Formula	Symmetry	System	Functional	Remark	Top optical phonon [cm⁻¹]	lab value
PtNi3Ge4	Pm, monoclinic	-	MACE-MPA-0 (machine-learned potential)	without LO-TO splitting	256	-
HfTa3Si4	Pm	-	PET-MAD-S 1.6 (machine-learned potential)	without LO-TO splitting	467	-
Rb2Te	P6_3/mmc, hexagonal	at a pressure of 4.5 GPa	PET-MAD-S 1.6 (machine-learned potential)	without LO-TO splitting	141	-
ordered Ta0.5Nb0.5C	P-6m2, hexagonal	-	PET-OMAD-S (machine-learned potential)	without LO-TO splitting	656	-
ordered Sn0.125Si0.875	Amm2, orthorhombic	-	PET-OMat-S (machine-learned potential)	without LO-TO splitting	482	-
Sr2CaGa3Si3H3	R3	-	r2SCAN	without LO-TO splitting	1175	-
Heusler TiFe2Sn	-	-1% biaxial strain parallel to (001)	PET-OMAD-S (machine-learned potential)	without LO-TO splitting	274	-
CoCu	Cmmm	-	EAM (force field)	without LO-TO splitting	286	-
In2GeSiO7	Cm, monoclinic	-	SevenNet-l3i5 (machine-learned potential)	without LO-TO splitting	1031	-
ordered RbCl0.8I0.2	P4/mmm, tetragonal	at a pressure of 1 GPa	PBE	without LO-TO splitting	169	-
InGa2Sb2As	I-4m2	-	PET-OMAD-S (machine-learned potential)	without LO-TO splitting	226	-
Hf3VC4	Pm-3m, cubic	-	SevenNet-0 (machine-learned potential)	without LO-TO splitting	654	-
ordered InP0.5As0.5	P-4m2, tetragonal	-	PBE+D3	without LO-TO splitting	294	-
HfZrTi2S8	Cmm2, orthorhombic	-	SevenNet-0+D3(BJ) (machine-learned potential)	without LO-TO splitting	416	-
YNbO4	P-4m2, tetragonal	-	SevenNet-l3i5 (machine-learned potential)	without LO-TO splitting	635	YNbO4 (M fergusonite (monoclinic), C2/c): highest zone-centre phonon 815 cm⁻¹ (powder, Raman-active modes only, Raman spectroscopy)
PbMg2N2	P-3m1, trigonal	-	PBE	without LO-TO splitting	450	-
RuNiGeSi	Pm, monoclinic	-	MACE-MPA-0 (machine-learned potential)	without LO-TO splitting	350	-
LuAlO3	R3c	on the lattice of InAlO3	PBE	without LO-TO splitting	692	-
Sr2ZrSnO6	Amm2, orthorhombic	-	SevenNet-0+D3(BJ) (machine-learned potential)	without LO-TO splitting	761	-
ordered Si0.5Ge0.25Sn0.25	P3m1, trigonal	+1.5% biaxial strain parallel to (0001)	PET-OMAD-S (machine-learned potential)	without LO-TO splitting	367	-
CuPt-ordered InGaSb2	R3m	-2% uniaxial strain along [11-20]	PET-OMat-S (machine-learned potential)	without LO-TO splitting	195	-
CdSn2MgO4	Imm2, orthorhombic	-	MACE-MPA-0 (machine-learned potential)	without LO-TO splitting	509	-
TiAl	Pm-3m, cubic	with the lattice vectors of ScAl	PBEsol+U	without LO-TO splitting	236	-
Y2InN3	P-3m1, trigonal	at a pressure of 15 GPa	PBEsol	without LO-TO splitting	609	-
ordered InSe0.5S0.5	R3m, rhombohedral	-	LDA	without LO-TO splitting	267	-
LuYAl2O6	R32, rhombohedral	-	SevenNet-l3i5 (machine-learned potential)	without LO-TO splitting	735	-
Cs2PdC2	P-3m1	-	PBEsol	without LO-TO splitting	1824	highest zone-centre phonon 1841 cm⁻¹ (powder, Raman)
Sr2NCl	R-3m, rhombohedral	-4.5% biaxial strain parallel to (0001)	PBE	without LO-TO splitting	421	-
In3PAsSb	Imm2, orthorhombic	-	revPBE+D3(BJ)	without LO-TO splitting	297	-
Zr2HfCN2	I4/mmm, tetragonal	-	PET-MAD-S 1.6 (machine-learned potential)	without LO-TO splitting	555	-
RuSe2	Pa-3, cubic	-	optB88-vdW	without LO-TO splitting	266	-
Zn3Sn2Te5	C2/m	-	PET-MAD-S 1.6 (machine-learned potential)	without LO-TO splitting	151	-